DFT results

Compound; Space group; System; lab value; Theory; Remark; Result
HfSSe; No. 10; +2.25% (100) biaxial strain, out-of-plane dimension fixed; -; PET-OMat-S+D3(BJ) (machine-learned potential); without LO-TO splitting; highest Γ-point phonon frequency 304 1/cm
LuYO3; No. 164; under biaxial strain of +1% in the (0001) plane; -; PET-MAD-S 1.6 (machine-learned potential); -; mean atomic volume 13.2 Å3/atom
TaNbN2; C2/m; -1.5% biaxial strain in the (001) plane; -; revPBE; -; electronic DOS in a window of about ±0.2 eV centered on the Fermi energy 0.179 states/eV per atom
SnGeS3Se; P1; -; -; DFT (LDA); -; mean atomic volume 24.4 Å3/atom
LiAgF2; C2/m; -; -; DFT-PBEsol; -; ΔEf -1.95 eV/atom
high tridymite (SiO2); -; -; SiO2 (phase not stated): band gap 9.0 eV (300 K); DFT (r2SCAN); -; calculated band-gap energy 6.06 eV
2H-InCuO2; -; -; InCuO2 (R-3m): volume 13.60 Å³/atom (diffraction); PET-OMAD-S (machine-learned potential); -; mean atomic volume 13.7 Å3/atom
SnNiCu2; No. 38; under biaxial strain of +2% in the (001) plane; -; SevenNet-0 (machine-learned potential); -; "E_strain 4.622 meV per atom; average in-plane stress (tensile positive) 2.630 GPa"
Bi3AlSc2; No. 187; -; -; SevenNet-l3i5 (machine-learned potential); -; lowest q = 0 optical phonon frequency ν_opt (minus sign if imaginary) 39.24 1/cm
GaBP2; P-4m2; -; -; revPBE; without LO-TO splitting; highest Γ-point phonon frequency 662 1/cm
hcp Ag; -; uniaxially strained by -0.5% along [0001]; -; DFT (LDA); without LO-TO splitting; highest Γ-point phonon frequency 190 1/cm
ordered NiGe0.25Si0.75; No. 6; under biaxial strain of +1.6% in the (001) plane; -; DFT-PBE; -; calculated band-gap energy 0.00 eV
Al3B5N4As4; No. 8; -; -; PET-MAD-S 1.6 (machine-learned potential); -; mean atomic volume 13.5 Å3/atom
MoTiS4; No. 187; [11-20]–[1-100] shear strain: +0.75%; -; PBE+D3(BJ); doubtful; electronic DOS in a window of about ±0.2 eV centered on the Fermi energy 0.195 states/eV per atom
HfTiO4; I-4m2; -; -; MACE-MPA-0 (machine-learned potential); -; lowest q = 0 optical phonon frequency ν_opt (minus sign if imaginary) -144.6 1/cm
Ti2C; No. 227; -; -; PET-MAD-S 1.6 (machine-learned potential); -; mean atomic volume 13.3 Å3/atom
MnMg2Cs3F9; No. 194; -; -; PBE+U; -; "cell length a 6.212 Å; c-axis lattice parameter 14.86 Å"
ordered Hf0.2Ti0.8N; No. 87; under biaxial strain of -3% in the (100) plane; -; rev-vdW-DF2; -; electronic DOS in a window of about ±0.2 eV centered on the Fermi energy 0.422 states/eV per atom
NbTaCu2O6; No. 146; -; -; MACE-MPA-0 (machine-learned potential); "doubtful; without LO-TO splitting"; highest Γ-point phonon frequency 772 1/cm
Al2NP; P-3m1; -; -; DFT (LDA); -; mean atomic volume 11.3 Å3/atom
SnO2; P6222; -; -; DFT-PBEsol; -; ΔE relative to P3221 87.86 meV per atom
Zr2Mo2InTe8; Imm2; +1% biaxial strain in the (001) plane, other dimensions held; -; DFT-PBE; -; "electronic DOS in a window of about ±0.4 eV centered on the Fermi energy 0.361 states/eV per atom; degree of spin polarisation around EF -6.23 %; highest spin magnetic moment among all atomic sites 0.167 μB; E_strain 1.591 meV per atom; average in-plane stress (tensile positive) 1.003 GPa"
InScO3; No. 194; -; -; PET-OMat-S (machine-learned potential); -; mean atomic volume 13.3 Å3/atom
AlNi2; No. 164; uniaxially strained by +3% along [11-20]; -; r2SCAN+rVV10; -; calculated band-gap energy 0.00 eV